First-principles data

- LaMn3Ge2 (P63/mmc, hexagonal), Cu-for-Mn substitution (7-fold site), 16.7% Cu-doped: r²SCAN (remark: doubtful: the cells may be in different spin or electronic states, so their differences needn't come from the stated change) unit-cell parameter a 4.222 Å, length of lattice vector c 14.36 Å, mean dopant-site bond length (CN = 7) 2.561 Å, volume change per atom -3.122 %
- ZrPtSi (P63mc, hexagonal), (10-10) facet, 14.6 Å thin film: HSE12s density of states within about 0.2 eV of the Fermi energy 0.329 states/eV per atom
- GaAl2As3 (Pm, monoclinic), neutral vacant As site (site 1 of 6), 24-atom simulation cell, with respect to the elemental phases: PBEsol+D3 (remark: doubtful: it includes the strain energy of another functional's geometry) E_f 3.4 eV
- LaY4 (R-3m, rhombohedral): GGA-PBEsol lowest optical-branch frequency at the BZ center (negative for an imaginary mode) 37.63 cm-1
- Zr7C2N5 (C2/m, monoclinic), neutral interstitial H, 42-atom supercell: HSE density of states within about 0.4 eV of the Fermi energy 0.241 states/eV per atom
- Mg2GeO4 (Fddd): r²SCAN+D3(BJ)-ATM mean atomic volume 11 Å³/atom [lab value: Mg2GeO4 (Fd-3m): volume 10.01 Å³/atom (diffraction)]
- HfPtSe2Te2 (P-3m1, trigonal), S-for-Te substitution, 1 out of 8: vdW-DF-cx density of states within about 0.4 eV of the Fermi energy 0.200 states/eV per atom
- Pd7Cu4In (P-1, triclinic), (0 0 1) facet, 13.2 Å thin film: HSE (remark: doubtful: it includes the strain energy of another functional's geometry) surface formation energy 1.3 J/m^2
- Ca2BN2F (Pnma, orthorhombic): GGA-PBEsol formation energy per atom -1.9 eV atom⁻¹
- ZrBi (P213, cubic), neutral interstitial C, 32-atom supercell: LDA density of states within about 0.4 eV of the Fermi energy 0.496 states/eV per atom
- SrRhZn (Pnma, orthorhombic), (1 1 0) facet, 7.7 Å thin film: PET-OMat-S (machine-learned potential) surface formation energy 0.8 J/m^2
- Zr7C3N4 (C2/m, monoclinic), neutral N interstitial, 42-atom simulation cell, with respect to the elemental phases: r²SCAN+SOC E_f 2.4 eV
- Ca3SiO (Pnma, orthorhombic): GGA-PBEsol mean atomic volume 20 Å³/atom [lab value: volume 20.98 Å³/atom (diffraction)]
- Ca2Cu2Ga (Immm, orthorhombic), (1 0 0) facet, 8.5 Å thin film: GGA-PBEsol surface formation energy 1.0 J/m^2
- NbMoSi (Pnma, orthorhombic): PET-MAD-S 1.6 (machine-learned potential) (remark: without LO-TO splitting) ω_max(Γ) 417 cm-1
- HfO2 (P42/nmc), (101) surface, 14.6 Å film: LDA electron affinity χ 2.9 eV [lab value: HfO2 (phase not stated): electron affinity 2.5 eV]
- Mg2Si (Fm-3m), W substituting for Mg, 1 in 32: HSE (remark: doubtful: the moment doesn't fit the electron count, so bands are partly filled on this k-mesh) total magnetic moment per cell 0.750 μ_B, largest atomic spin magnetic moment 0.546 μ_B
- antiperovskite Cr3GaN: r²SCAN+rVV10 density of states within about 0.4 eV of the Fermi energy 0.938 states/eV per atom
- CrIrNi (P21/m): GGA-PBEsol bulk elastic modulus 304 GPa
- TaRh2Al, (110) thin film, ≈10 Å thick, Al → In substitution at the outermost Al sites: HISS calculated electronic band gap 0.0 eV
- Ca2CdPAs (Cmc21, orthorhombic): GGA-PBEsol hole effective mass m_h* harmonically averaged over directions 0.329 mₑ, Hill-averaged shear modulus G_H 31.59 GPa, polycrystalline Young's modulus (Hill) 78.59 GPa, largest normal-mode wavenumber at the simulation cell's Brillouin-zone center 286.5 cm-1, Poisson's ratio from the Hill-averaged bulk and shear moduli 0.244, longitudinal sound speed in the polycrystalline material 4.746 km/s
- CaLa2As2 (P4/mbm), (100) surface, 8.0 Å film: HSE (remark: doubtful: it includes the strain energy of another functional's geometry) surface formation energy 1.3 J/m^2
- Ca2Pt7GaSi3 (I-4m2, tetragonal), As-for-Si substitution (5-fold site), 1 out of 6: r²SCAN+SOC density of states within about 0.4 eV of the Fermi energy 0.307 states/eV per atom
- pyrite-type MgO2, Mo-for-Mg substitution, 1 out of 16: DD-r²SCANH calculated E_gap (HOMO-LUMO) 4.207 eV
- BaCu2GaS4 (I-42m, tetragonal): HSE density of states within about 0.2 eV of the Fermi energy 0.396 states/eV per atom
- Sr2PtH4 (I4/mmm, tetragonal), neutral vacant H site (12-fold site), 35-atom supercell: r²SCAN+rVV10 calculated maximum gap around the Fermi energy 1.208 eV, calculated E_gap (HOMO-LUMO) 0.000 eV
- K5AuBi2 (R-3m, rhombohedral), Cs-for-K substitution (next to 6 Bi and 8 K), 1 out of 20: SCAN (remark: doubtful: it includes the strain energy of another functional's geometry) substitution energy E_sub 0.0 eV
- In2Ga3P2Sb3 (Cm, monoclinic), (0 1 0) facet, 8.5 Å thin film: HISS+SOC calculated minimum direct band gap 1.802 eV
- IrRhCoAl3 (P4mm, tetragonal): PBEsol+DMFT max. long-lived d moment (PM state) 0.250 μ_B, largest instantaneous d-shell magnetic moment 1.351 μ_B
- GdNi4As2 (P42/mnm, tetragonal): r²SCAN mean atomic volume 14 Å³/atom
- Y3ScIn4, (110) film, about 10 Å thick: GGA-PBEsol work function 3.6 eV
- Pt3PdSe8 (R-3m): optB86b-vdW (remark: doubtful: it includes the strain energy of another functional's geometry) formation energy per atom -0.3 eV atom⁻¹